Computed values

| Formula | Space group | Case | Theory | Remark | Result | lab value |
|---|---|---|---|---|---|---|
| (10-10) CGe₃ surface | P6₃mc | 9.3 Å film | PBEsol | - | average nearest-neighbour interatomic distance 2.106 Å; vertical distance between the film's topmost and bottommost nuclei 8.007 Å; shortest interatomic distance 1.857 Å | - |
| MoTe4Br | - | neutral Te vacancy (site 1 of 4) in a sheet, 36-atom cell | LDA | - | ionization potential (IP) 5.1 eV | - |
| AsBa₃O₁₄PTeZn₃ | P3 | - | MACE-MPA-0 (machine-learned potential) | - | average volume per atom 15 A^3/atom | - |
| rock-salt LaP | Fm-3m | (001) surface, 12.0 Å film | PBE | - | workfunction 3.6 eV | - |
| CdPbTe₂ | R-3m | - | AM05 | doubtful | density of states within about 0.4 eV of the Fermi energy 0.140 states/eV per atom | - |
| (10-11) R8 silicon surface | - | 19.8 Å film, hydrogen-capped | LAK | doubtful: it includes the strain energy of another functional's geometry | surface energy γ relative to the bulk crystal and gas-phase H₂ -0.130 J m⁻² | - |
| kesterite-type CZTS | - | point defect Ga_Sn, 1 in 4 | PET-OMat-S+D3(BJ) (machine-learned potential) | - | substitution energy -0.7 eV | - |
| cuprous chromite | C2/m | - | PBEsol | - | maximum local spin moment 2.661 Bohr magnetons | CuCrO2 (R-3m): ordered moment = 2.8 μB (for Cr, give or take 0.2, the largest moment of an elliptical helix, at 5 K, by neutron diffraction, on a single crystal) |